| Compound | Space group | System | experimental value | Theory | Remark | Calculated direct gap E_g,dir [eV] |
|---|---|---|---|---|---|---|
| BiZn₃Ca₃As₂H₃ | R3 | - | - | HSE06 | - | 2.139 |
| Sc2ZnO4 | R3m | - | - | PBEsol | - | 2.981 |
| MgGaAlO4 | R3m | on the lattice of MgInAlO4 | - | vdW-DF-cx | - | 2.088 |
| CsIF | I4/mmm | - | - | HSE06 | - | 3.165 |
| Zn₅Se₃Te₂ | C2/m | lattice fixed to that of Sn₅Se₃Te₂ | - | HSE06 | - | 1.316 |
| H₂HgF₄ | C2/m | external pressure of 6 GPa | - | r2SCAN | - | 3.106 |
| Te2As2S | R-3m | - | - | vdW-DF3-opt2 | - | 0.666 |
| strontium dialuminate | C2/c | +2% uniaxial deformation along [010], cell otherwise fixed | SrAl4O7 (C2/c): optical gap 5.11 eV (powder, doped with 15% Dy3+, combustion synthesis, UV absorption) | PBEsol | - | 3.636 |
| CuBiS2 | Pnma | -2.4% uniaxial strain along [001] | unstrained CuBiS2 (Pnma): band gap 1.65 eV | HSE06 | - | 1.416 |
| Bi₄O₇ | P-1 | biaxially strained by -1% in the (001) plane | unstrained Bi4O7 (P-1): band gap 1.82 eV (powder, UV-vis diffuse reflectance) | evGW0@r2SCAN | - | 2.651 |
| AlInPAs | Pmc2₁ | - | - | LDA | - | 0.932 |
| GaCdAsS | R3m | biaxially strained by +1% in the (0001) plane | - | evGW0@PBEsol | - | 1.357 |
| InTl₂Rb₃O₆ | C2/m | - | - | HSE06 | - | 2.506 |
| r-boron nitride | - | external pressure of 3 GPa | BN (hexagonal (layered), P63/mmc): smallest direct gap 6.42 eV (film, 300 K, photocurrent excitation spectroscopy) | r2SCAN+rVV10 | - | 5.414 |
| Al₄Ga₄P₃As₅ | Cm | lattice fixed to that of In₄Al₄P₃As₅ | - | HSE06 | - | 1.514 |
| In₂ScN₃ | P-3m1 | biaxially strained by -1.5% in the (0001) plane, cell otherwise fixed | - | PBE0 | - | 3.070 |
| ZrAs2O6F2 | P-3m1 | at 4 GPa | - | r2SCAN0 | - | 6.869 |
| tin(II) bromide | C2/m | lattice fixed to that of SnCl₂ | unstrained SnBr2 (Pnma): band gap 3.4 eV (powder, 300 K, diffuse reflectance) | GW (G0W0 from r2SCAN) | - | 2.571 |
| SnSi₇ | P-4m2 | biaxially strained by -1.2% in the (001) plane | - | PBEsol | doubtful: the gap is so narrow that the bands may be crossed or inverted | 0.261 |
| zinc silicon nitride | R3m | external pressure of 9 GPa | - | QSGW | - | 3.220 |
| NaSr2AcTe2Se2 | P2/m | +1% uniaxial strain along [010] | - | DD-r2SCANH | - | 2.693 |
| BaLi₂I₄ | C2/m | - | - | HSE06 | doubtful: two programs disagree under PBEsol | 5.051 |
| InSbO₃ | R3m | external pressure of 1.5 GPa | - | r2SCAN+D3(BJ)-ATM+SOC | - | 4.133 |
| AuRbS₂ | Pmmm | lattice fixed to that of KAuS₂ | - | HSE06 | - | 1.926 |